Compound; Space group; System; Method; Remark; Result; observed
Mn2Pt10AsP; I4/mmm; no spin; DFT (PBEsol); -; "electronic density of states near the Fermi level (within about 0.4 eV) 1.426 states/eV per atom; ΔE vs. FM start 1829 meV per Mn atom"; -
ordered Co₃Al₂.₅Ga₁.₅; Pm, no. 6; Pm atomic arrangement with 50% mixed pairs; DFT (r2SCAN); -; "electronic density of states near the Fermi level (within about 0.4 eV) 0.662 states/eV per atom; E − E(Pm order, 75% unlike pairs) 0.940 meV atom⁻¹"; -
Sc₂IrCoGa₄; Amm2, no. 38; -; SG4; -; electronic density of states near the Fermi level (within about 0.2 eV) 0.682 states/eV per atom; -
C₅H₅Br₃GaN; P2₁/c, no. 14; -; BEEF-vdW; -; formation enthalpy -0.37 eV per atom; -
tellurobismuthite (Bi₂Te₃); -; -; rVV10; -; calculated Eg 0.23 eV; band gap = 0.17 eV (rhombohedral tetradymite)
BaIrRh₂In₄; R3̄m, no. 166; (112̄0) plane strained biaxially by +4.5%, remaining dimensions unchanged; PBEsol+DMFT; -; "maximum long-time d-shell magnetic moment in the paramagnetic phase 0.070 Bohr magnetons; instantaneous d-shell moment (maximum over sites) 1.150 Bohr magnetons; mass enhancement factor 1.064"; -
ordered In₀.₃₇₅Ga₀.₅Al₀.₁₂₅P; Pm, no. 6; -; DFT (PBEsol); -; conduction-band effective mass 0.11 m₀; -
MgCu₅Sn; P4/mmm, no. 123; -; PET-OMat-S (machine-learned potential); -; mean atomic volume 15.2 Å³ per atom; -
AlSc7N8; R-3m; -; SevenNet-0 (machine-learned potential); without LO-TO splitting; highest optical phonon frequency at Γ 707 cm^-1; -
VTaCTe₂; P3m1, no. 156; cell parameters taken from VTaCSe₂; PBEsol+DMFT; -; "maximum long-time d-shell magnetic moment in the paramagnetic phase 0.128 Bohr magnetons; instantaneous d-shell moment (maximum over sites) 1.796 Bohr magnetons; mass enhancement factor 1.103"; -
C₂N₄O₄S₃; C2/c, no. 15; biaxially strained by -2% in the (001) plane; DD-r²SCANH; -; calculated min. direct gap 3.958 eV; -
Ba2CaRuSe6; I4/m; -; MACE-MPA-0 (machine-learned potential); -; formation enthalpy -1.16 eV per atom; -
Sn2MgO3; Pmn21; +2% biaxial strain in the (001) plane; r²SCANh; -; "calculated min. direct gap 2.382 eV; median optical transition energy E_med 5.158 eV"; -
Ga2B4N3As3; Amm2; -; HSE06+D3(BJ); -; calculated Eg 0.97 eV; -
ordered Mg₀.₂Cd₀.₈S₀.₈Se₀.₂; Imm2, no. 44; -; DFT (PBEsol); -; "crystal density 4.530 g/cm^3; mean distance to the closest neighbouring atom 2.516 angstrom; lattice parameter a 4.146 angstrom; b-axis lattice constant 4.146 angstrom; c 29.06 angstrom; average nearest-neighbor distance at the 4-coordinate Cd site 2.552 angstrom"; -
Cs₂U₂O₇; C2/m, no. 12; -; hybrid DFT (HSE06); -; calculated min. direct gap 3.540 eV; -
FeRu₃Al₁₂; Amm2, no. 38; biaxially strained by -1.5% in the (001) plane; DFT (r2SCAN); -; "strain-induced change in total energy 6.008 meV atom⁻¹; mean in-plane stress (negative in compression) -3.833 GPa"; -
TiTaFeCo; F4̄3m, no. 216; biaxially strained by -1% in the (001) plane; DFT (PBEsol); -; "crystal density 10.85 g/cm^3; mean distance to the closest neighbouring atom 2.576 angstrom; minimum first-shell distance around Ti 2.576 angstrom; longest Ti bond length in the first coordination shell 2.576 angstrom; strain perpendicular to the (001) plane 1.036 %"; -
FeCoRuGe; R3m, no. 160; -; PBEsol+DMFT; -; "maximum long-time d-shell magnetic moment in the paramagnetic phase 2.652 Bohr magnetons; instantaneous d-shell moment (maximum over sites) 2.834 Bohr magnetons"; -
Y₂ScInN; P4/mmm, no. 123; -; PET-OMat-S (machine-learned potential); -; "shear modulus (VRH average) 67.83 GPa; VRH Young's modulus 162.8 GPa; C11 183.2 GPa; C12 38.47 GPa; C13 49.95 GPa; C33 171.2 GPa"; -
Na₂SnBr₄; Cmmm, no. 65; -; DFT-LDA; -; bulk modulus 18 GPa; -
PbWSSe3; Pm; -; RPA@r²SCAN; -; formation enthalpy -0.30 eV per atom; -
Ti4SeS3Te4; Cm; -; r²SCAN+D3(BJ); -; mean atomic volume 23.6 Å³ per atom; -
Co₂Pt₂Ni₃Al₇; P4/mmm, no. 123; -; MACE-MPA-0 (machine-learned potential); without LO-TO splitting; highest optical phonon frequency at Γ 354 cm^-1; -